First-principles data

With GGA-PBEsol, we obtain for cubic MgZn₃O₄ [Pm3̄m] a computed energy band gap of 1.2 eV. In experiments on MgZn3O4 (alloy, P63mc), the band gap is 3.83 eV (film, optical absorption).